Q: What does r²SCAN give for TiSc₂O₂S₂ in P6₃/mmc, hexagonal?
A: The atomic volume is 14.1 Å³/atom.

Q: What does r²SCAN give for ThNiSe₃ in Pnma, orthorhombic?
A: The atomic volume is 22.5 Å³/atom.

Q: What does r²SCAN give for W₂Li₂CN₂ in P6₃/mmc, hexagonal?
A: The atomic volume is 9.2 Å³/atom.

Task: estimate the r²SCAN result for Nb₂Be₂MgS₆ in Pm, monoclinic.
Answer: atomic volume 16.9 Å³/atom

Q: What does r2SCAN+U give for InFeZn₃O₆ in R3m, rhombohedral?
A: The atomic volume is 11.9 Å³/atom.

Q: What does PBE+U give for CoF₃ (cobalt trifluoride) in C2/m, monoclinic?
A: The atomic volume is 13.6 Å³/atom.
Experimentally, CoF3 (R-3c) has a volume of 12.09 Å³/atom (diffraction).

Q: What does PBE give for Ni₂PrGe₂ in P4/nmm, tetragonal?
A: The atomic volume is 17.1 Å³/atom.
Experimentally, Ni2PrGe2 (I4/mmm) has a volume of 16.77 Å³/atom (diffraction).

Q: What does r²SCAN give for GaAuCa in Pnma, orthorhombic?
A: The atomic volume is 21.2 Å³/atom.
Experiment gives it a volume of 21.31 Å³/atom (diffraction).

Task: estimate the r²SCAN result for Be₃AgCuMg in R3m, rhombohedral.
Answer: atomic volume 11.5 Å³/atom

Q: What does PBE give for KIr4O8 in I4/m?
A: The atomic volume is 12.5 Å³/atom.
Experiment gives it a volume of 12.23 Å³/atom (110 K, diffraction).

Q: What does r²SCAN give for BaHgC₂O₆ in P2₁/c, monoclinic?
A: The atomic volume is 15.8 Å³/atom.

Task: estimate the r²SCAN result for GaZnLuO₄ in R3m, rhombohedral.
Answer: atomic volume 11.9 Å³/atom

Task: estimate the r2SCAN+rVV10 result for TaPaRb₂Se₆ in P2₁/c, monoclinic.
Answer: atomic volume 29.7 Å³/atom

Task: estimate the r²SCAN result for FeV₆P in I4/mmm, tetragonal.
Answer: atomic volume 12.6 Å³/atom

Q: What does r²SCAN give for D019 WIr3 in P63/mmc?
A: The atomic volume is 14.4 Å³/atom.
As measured, it has a volume of 14.35 Å³/atom (diffraction).

Task: estimate the r²SCAN result for HfMoSn4 in F222.
Answer: atomic volume 22.6 Å³/atom

Task: estimate the r²SCAN result for CaLiC₂N in C2/m, monoclinic.
Answer: atomic volume 12.5 Å³/atom

Q: What does HSE06 give for InLu₂F₇ in Cmmm, orthorhombic?
A: The atomic volume is 16.8 Å³/atom.

Task: estimate the r²SCAN result for Li2AuBi in F-43m.
Answer: atomic volume 19.2 Å³/atom
Experiment gives it a volume of 18.38 Å³/atom (diffraction).

Q: What does r2SCAN+U give for Fe₃CoO₆ in R3, rhombohedral?
A: The atomic volume is 9.8 Å³/atom.

Q: What does r²SCAN give for Mn₃W₂B₅ in Cmcm, orthorhombic?
A: The atomic volume is 9.4 Å³/atom.

Task: estimate the r²SCAN result for K5BiO5 in Cm.
Answer: atomic volume 19.7 Å³/atom

Q: What does r²SCAN give for Ag₂GeS₃ in Cc, monoclinic?
A: The atomic volume is 22.2 Å³/atom.
Experiment gives Ag2GeS3 (Cmc21) a volume of 22.06 Å³/atom (diffraction).

Task: estimate the r²SCAN result for SnBr₂ (tin(II) bromide) in Pmn2₁, orthorhombic.
Answer: atomic volume 35.7 Å³/atom